Simulation summary

crystal & space group & case & experiment & theory & remark & result \\
\hline
MnFe$_{2}$Ni & C2/m & - & - & MEAM (force field) & - & mean atomic volume 12 A^3/atom \\
VNb$_{2}$TaO$_{8}$ & Pm & +4.5% shear strain between [010] and [100] & - & MACE-MPA-0 (machine-learned potential) & - & strain energy per atom 4.905 meV atom⁻¹; shearing stress 2.909 GPa \\
MgCd2HgTe4 & Cm & - & - & DFT-PBE & - & softest optical mode frequency at q = 0 (negative if unstable) 26.83 cm⁻¹ \\
HfZrO$_{3}$Te & - & two-dimensional structure, -1% uniaxial strain along a shortest lattice vector & - & DFT-PBEsol & doubtful & electron affinity χ 4.1 eV \\
YInAlN$_{3}$ & C2/m & - & - & vdW-DF2 & - & directionally averaged hole effective mass (harmonic mean) 0.649 m_e \\
In$_{3}$GaSe$_{3}$S & P3m1 & - & - & PBE+D3(BJ) & - & compression modulus 28 GPa \\
Cs$_{4}$K$_{2}$Mn$_{2}$O$_{5}$ & C2/m & - & - & DFT-r2SCAN & - & net spin moment 0.0 μB/atom \\
CoNiGeSi & Pmc2$_{1}$ & +0.75% uniaxial strain along [010] & - & DFT-PBEsol & - & mean atomic volume 12 A^3/atom \\
WMoSi$_{4}$ & P2 & +1.5% biaxial strain in the (100) plane & - & LAK & - & strain energy per atom 9.524 meV atom⁻¹; average in-plane stress (tensile positive) 7.461 GPa \\
Hg$_{2}$SSe & P3m1 & +1% biaxial strain in the (0001) plane & - & DFT-PBEsol & - & (0001) out-of-plane strain -0.891 % \\
BaCaPd$_{4}$Bi$_{4}$ & I4/mmm & - & - & PET-OMAD-S (machine-learned potential) & without LO-TO splitting & highest phonon wavenumber at q = 0 (without LO–TO splitting) 183 cm⁻¹ \\
InAl$_{2}$As$_{3}$ & C222 & +0.8% uniaxial strain along [010] & - & DFT-PBEsol & - & a 5.796 angstrom; unit-cell parameter b 17.56 angstrom; c-axis lattice parameter 5.793 angstrom; calculated density 4.435 g cm⁻³; average nearest-neighbour interatomic distance 2.493 angstrom; minimum distance from Al to its nearest neighbors 2.466 angstrom \\
La$_{2}$RhIn$_{8}$ & P4/mmm & - & - & DFT-r2SCAN & - & ΔH$_{f}$ -0.6 eV/atom \\
Pb$_{2}$ZnS$_{2}$Se & P3m1 & - & - & revPBE & - & mean atomic volume 27 A^3/atom \\
θ-Al2O3 & C2/m & -2% biaxial strain in the (001) plane & unstrained Al2O3 (C2/m): volume = 9.37 Å³/atom (diffraction) & DFT-PBE & - & mean atomic volume 9 A^3/atom \\
MgZnO$_{2}$ & P3m1 & at 6 GPa & - & SevenNet-l3i5 (machine-learned potential) & - & mean atomic volume 12 A^3/atom \\